First-principles data

According to LAK, Al incorporated on the Si sublattice (Al_Si) (site 2 of 2) in ordered Ge1.5Si1.5N4 [C2, no. 5] (1-in-6 replacement) has a total spin moment m_s of the cell of 1 μ_B and a maximum spin magnetic moment on a single atom of 0.102 μ_B. At the r²SCAN level, a TiCrN2(110) slab [P4/mmm, no. 123] (t_film = 4.2 Å) shows an electronic density of states near the Fermi level (within about 0.2 eV) of 0.377 states/eV per atom, a spin polarization around the Fermi energy of -1.45 % and a maximum spin magnetic moment on a single atom of 2.850 μ_B. At the PET-MAD-S 1.6 (machine-learned potential) level, ordered Sr0.5Ca0.5F2 [P4/mmm, no. 123] shows a volume of 14.8 Å³/atom. At the TPSS level, Ge4BiSb3Se10 [Pm, no. 6] (remark: doubtful: it includes the strain energy of another functional's geometry) shows an E_form of -0.24 eV atom⁻¹. According to HSE, a sheet of GeS has a computed largest energy gap near the Fermi level of 2.494 eV and a computed highest occupied to lowest unoccupied eigenvalue gap of 2.494 eV. At the GGA-PBE level, a neutral Si vacancy (V_Si) in Pt10HgPbSi2 [Pmmm, no. 47] (simulation box of 28 atoms) shows an electronic density of states near the Fermi level (within about 0.4 eV) of 0.625 states/eV per atom. According to DFT-LDA, the (11-20) surface of AgCrTe2 [R3m] (4.1 Å film) has a maximum spin magnetic moment on a single atom of 3.431 μ_B. According to GGA-PBEsol, Ni2GaAl2 [P3m1, no. 156] has an elastic stiffness constant C33 of 318.2 GPa and an elastic stiffness constant C44 of 85.31 GPa. At the DFT-LDA level, SiGeN2O [P21, no. 4] (remark: doubtful: it includes the strain energy of another functional's geometry) shows an E_form of -1.44 eV atom⁻¹. At the GGA-PBE level, a sheet of MnBi2Te4 shows a maximum spin magnetic moment on a single atom of 4.550 μ_B. At the MACE-MPA-0+D3(BJ) (machine-learned potential) level, ordered Sn0.25Ge0.25Si0.5O2 [P1, no. 1] shows a volume of 15.3 Å³/atom. According to DFT-LDA, the (001) surface of rock-salt InN [Fm-3m] (9.4 Å film) (remark: doubtful) has a work function Φ of 4.67 eV. At the GGA-PBEsol level, C14 ZrAl2 [P63/mmc, no. 194] shows an E_form of -0.55 eV atom⁻¹. Experiment gives it a formation enthalpy of -147 kJ/mol, or -0.5079 eV/atom (298.15 K, value recommended from a review of earlier thermodynamic measurements). At the GGA-PBEsol level, a neutral Se vacancy (V_Se) in ZnSe2O5 [Pbcn, no. 60] (simulation box of 32 atoms) shows a computed largest energy gap near the Fermi level of 3.050 eV and a computed highest occupied to lowest unoccupied eigenvalue gap of 0.000 eV. According to DFT-LDA, a B27-TiB(001) slab (t_film = 4.6 Å) has an electronic density of states near the Fermi level (within about 0.2 eV) of 1.062 states/eV per atom. According to DFT-LDA, ordered CoAs0.5Sb0.5 [Cm, no. 8] (remark: doubtful: it includes the strain energy of another functional's geometry) has an E_form of -0.19 eV atom⁻¹.